DFT results

| Crystal | Symmetry | System | Theory | Remark | Result | expt. |
|---|---|---|---|---|---|---|
| Co2Rh3Pt2 | C2/m | - | PET-OMat-S (machine-learned potential) | - | ΔHf -0.02 eV atom⁻¹ | - |
| Mn3PbGe2 | P6/mmm | - | SevenNet-0 (machine-learned potential) | - | stiffness matrix element C44 47.18 GPa; νH 0.274; speed of sound (longitudinal, polycrystalline) 4.192 km/s; polycrystalline transverse sound velocity 2.339 km/s; ΘD (elastic) 301.2 K | - |
| CsAlAsH | P3m1 | - | DFT-LDA | - | V/N 23.3 A^3/atom | - |
| Er2CF2 | P-3m1 | - | PBEsol+SOC | - | maximum site-projected spin moment 2.579 μB; maximum on-site orbital magnetic moment (absolute value) 3.212 μB | - |
| Al3B3P4As2 | P3m1 | - | HSE06 hybrid DFT | - | calculated band gap 0.86 eV | - |
| lithium uranate | Cmmm | - | GAM | - | harmonic mean of the directional hole effective masses 3.180 m0; G_VRH 15.47 GPa; E_Hill 41.29 GPa; νH 0.334; speed of sound (longitudinal, polycrystalline) 3.368 km/s | - |
| bismuth oxyselenide | I4/mmm | +0.75% shear, axes [001] and [100] | HISS+SOC | doubtful | harmonic mean of the directional hole effective masses 0.449 m0 | unstrained Bi2O2Se (I4/mmm): hole mass = 0.3 m_e (single crystal, transverse, ARPES) |
| Cs2NbBr4I2 | I4/mmm | - | DFT (PBEsol) | doubtful: a missing or small moment may come from starting with too little spin, or none | electronic density of states near the Fermi level (within about 0.2 eV) 1.055 states/eV per atom | - |
| Ag3Cu3Sn2 | R3m | P = 4.5 GPa | r2SCAN meta-GGA | - | dilatation ΔV/V -3.849 % | - |
| Ti3Cu | Pm-3m | +1% biaxial strain in the (110) plane | DFT-LDA | - | V/N 14.6 A^3/atom | unstrained Ti3Cu (P4/mmm): volume = 15.53 Å³/atom (diffraction) |
| TaTi2 | Fd-3m | - | SCAN | doubtful: it includes the strain energy of another functional's geometry | ΔHf 0.21 eV atom⁻¹ | - |
| cubic perovskite SrVO3 | - | +6.75% shear, axes [110] and [001] | vdW-DF2 | - | electronic density of states near the Fermi level (within about 0.2 eV) 0.403 states/eV per atom; electron spin polarization in an energy window around EF 46.44 %; maximum site-projected spin moment 0.765 μB; E_strain 19.39 meV atom⁻¹; shearing stress 7.495 GPa | - |